Simulation summary

Sc2W3Si4 (010) surface [Pnma, no. 62] / r2SCAN meta-GGA / workfunction 4.46 eV
CuGa3As2Te2 (114) surface [P-4m2, no. 115] / r2SCAN meta-GGA (remark: on (114), next to Ga and Te) / ΔE‡_diss from H2(g) (r²SCAN) 0.863 eV / E_TS for H2 dissociation in r2SCAN 0.86 eV / r2SCAN final-state (FS) energy of H2 split into neighbouring adsorbates 0.42 eV
NaCl-type strontium telluride / r2SCAN meta-GGA / mean atomic volume 37.7 Å³ per atom
Heusler Fe2CrAl (110) surface, slab: large / learned potential, on a structure that it relaxed and DFT didn't / MLIP adsorption energy of N (MLIP-relaxed structure, no DFT relaxation) -1.44 eV / MLIP adsorption energy of O (MLIP-relaxed structure, no DFT relaxation) -1.17 eV / ΔE_N* − ΔE_O* (ML potential, geometry relaxed by the same potential and not by DFT) -0.27 eV
TaPt2Cu [Pmmn, no. 59] / r2SCAN meta-GGA / mean atomic volume 14.8 Å³ per atom
C15 TaV2 [Fd-3m, no. 227] / r2SCAN meta-GGA / B_0 208 GPa [experiment: bulk modulus 194 GPa (resonant ultrasound spectroscopy)]
Cd3IrO6 [R-3] / r2SCAN meta-GGA / net spin moment 0.00 μB/atom
Rb2C2O4 (rubidium oxalate) [Pbam, no. 55] / G0W0 from r²SCAN / calculated E_g,dir − E_g (G0W0, no excitonic effects) 0.00 eV
Th5SbTe4 [P4/mmm] / r²SCAN+rVV10 / calculated density 10.47 g/cc / ΔE vs. competing phases 13 meV per atom / atomisation energy per atom 5.68 eV per atom / electronic DOS g(E_F) 0.49 per eV per atom
Hf3As2 [Pnma, no. 62] / r2SCAN meta-GGA / calculated bandgap 0.00 eV
Na3ZnSb3 [C2/m] / r²SCAN+rVV10 / rigidity modulus 14 GPa / Young's modulus of elasticity 37 GPa
CsEr2Ag3Te5 (150) surface [Cmcm, no. 63] / r²SCAN+rVV10 / surface energy 0.44 J/m^2
YAg2 (001) surface [I4/mmm, no. 139] / r2SCAN meta-GGA / workfunction 4.35 eV
Sc12Al11AsN24 [Pm], (13-1) surface / r2SCAN meta-GGA / surface energy 1.61 J/m^2
CaCO3 [P-1] / r2SCAN meta-GGA / depth of the in-gap state of the self-trapped hole 2.46 eV / self-trapping energy for holes 1.086 eV
Ti2Si (11-21) surface [P-62m, no. 189] / BEEF-vdW, on RPBE's structures / O adsorption energy (BEEF-vdW) -3.67 eV
BaBiO3 (barium bismuthate) [R3, no. 146] / r2SCAN meta-GGA / heat of formation -1.90 eV per atom
Ti3Rh5 [Pbam, no. 55], neutral Rh vacancy defect (Vac_Rh) / r2SCAN meta-GGA / change in net magnetic moment per vacancy 0.00 μB
HfBi2 [P-3m1, no. 164] / r²SCAN+D4 / calculated density 11.44 g/cc / electronic DOS g(E_F) 0.353 per eV per atom
La4Se2I3 [P-3m1] / r²SCAN+rVV10 / net spin moment 0.00 μB/atom
SbB3O6 [C2, no. 5], wavelength: 546 / HSE06 with independent particles, at long wavelengths / static refractive index (HSE06, independent-particle approximation) 1.78 / static-limit birefringence Δn(0) at the HSE06 independent-particle level 0.146
Ag2GeS3 [P2_1/c, no. 14] / a fit to the RPA's screening (on r²SCAN's bands) / inverse screening length μ 1.26 Å⁻¹
Y5BTe4 [I4/m, no. 87] / r²SCAN+rVV10 / crystal elongation from the Wulff construction 1 / degree of flatness of the equilibrium particle shape 1.125 / percentage area of the main crystallographic form in the equilibrium habit 36 % / average surface energy of the equilibrium crystal shape 0.69 J/m^2 / formation energy E_f of 5 nm NPs -1.210 eV per atom / particle sphericity from the Wulff construction 0.85
Sr2GaO4 [I4/mmm, no. 139] / r2SCAN meta-GGA / mean atomic volume 13.6 Å³ per atom
Al2TeS2 (110) surface [I4_1md, no. 109] / r²SCAN+rVV10 / surface energy 0.69 J/m^2
Sc8Ni2Ru (11-1) surface [C2/m, no. 12], no spin / r2SCAN meta-GGA / workfunction 2.78 eV
V6PdGa [Pm-3, no. 200] / r2SCAN meta-GGA / net spin moment 0.00 μB/atom
MgZn3O4 [Pmn2_1, no. 31] / HSE06 hybrid DFT / mean atomic volume 11.9 Å³ per atom
LuMnRu [Imma, no. 74] / r2SCAN meta-GGA / heat of formation -0.36 eV per atom
LaTaON2 (lanthanum tantalum oxynitride) [P1, no. 1] / HSE06 hybrid DFT / calculated lowest direct bandgap 2.27 eV [experiment: LaTaON2 (alloy, Imma): band gap 2.0 eV (optical measurement)]
Cd2Zn2Te3Se [C2], interstitial Ni / r²SCAN+rVV10 / E_bind (single Ni interstitial) -1.80 eV / relaxation volume of one Ni interstitial 4.6 Å3 / net cell magnetic moment change ΔM for one added Ni atom 0.00 μB
YNi2 [Fd-3m, no. 227] / r2SCAN meta-GGA / heat of formation -0.37 eV per atom